At the HSE06 level, a sheet of CdCl2-type CoCl2 (R-3m) (1 layer) shows a VBM depth below vacuum of 8.26 eV.

According to HSE06, ordered In0.5Al0.5P0.5As0.5 (11-20) (P3m1) (6.1-Å-thick slab) has a VBM depth below vacuum of 5.89 eV.

At the PBE+D3(BJ) level, a sheet of ordered InSe0.5S0.5 (P3m1) (N = 4 layers) (remark: doubtful) shows a VBM depth below vacuum of 5.48 eV.

According to LDA, a sheet of ordered GaTe0.5Se0.5 (P-3m1) (1-layer) (remark: doubtful) has a VBM depth below vacuum of 5.51 eV.

According to PBEsol, alpha-AlF3 (10-10) (R-3c) (7.1-Å-thick slab) has a VBM depth below vacuum of 9.75 eV.

At the r2SCAN+SOC level, B5 C1 La1 (110) (P4mm) (5.9-Å-thick slab) shows a VBM depth below vacuum of 4.84 eV.

In the lab, GaSe (P-6m2) shows an ionisation energy of 5.4 eV (ultraviolet photoemission in ultrahigh vacuum). At the PBE+D3(BJ) level, a sheet of 2H β-GaSe (N = 3 layers) shows a VBM depth below vacuum of 5.30 eV.

At the rSCAN level, a sheet of Br1 I1 Pb1 (R3m) (N = 3 layers) (remark: doubtful) shows a VBM depth below vacuum of 6.47 eV.

At the PBE+D3(BJ) level, a sheet of ordered In0.5Ga0.5S0.5Se0.5 (P3m1) (N = 4 layers) (remark: doubtful) shows a VBM depth below vacuum of 4.96 eV.

Measurements on the (110) surface of GaP (F-43m) find an ionisation energy of 5.95 eV ((110) face). At the HSE06@PBE level, zincblende GaP (110) (F-43m) (3.9-Å-thick slab) shows a VBM depth below vacuum of 6.07 eV.

According to HSEsol, ordered Ge0.5Si0.5O2 (100) (P-42_1m) (6.5-Å-thick slab) has a VBM depth below vacuum of 9.84 eV.

Measurements on SiO2 (amorphous) find an ionisation energy of 9.4 eV. According to PBEsol, the (0001) surface plane of low quartz (SiO2) (9.1-Å-thick slab) has a VBM depth below vacuum of 8.36 eV.

At the HSE06 level, ordered In0.5Ga0.5P0.5As0.5 (11-20) (R3m) (8.3-Å-thick slab) shows a VBM depth below vacuum of 5.49 eV.

According to PBE, ferroelectric LiTaO3 (11-20) (R3c) (10.4-Å-thick slab) has a VBM depth below vacuum of 6.66 eV.

At the PBEsol level, Al2 Ga3 N6 Sc1 (10-10) (P31m) (9.7-Å-thick slab) shows a VBM depth below vacuum of 5.99 eV.

According to optB88-vdW, In1 N5 Y4 (010) (Immm) (7.3-Å-thick slab) has a VBM depth below vacuum of 3.71 eV.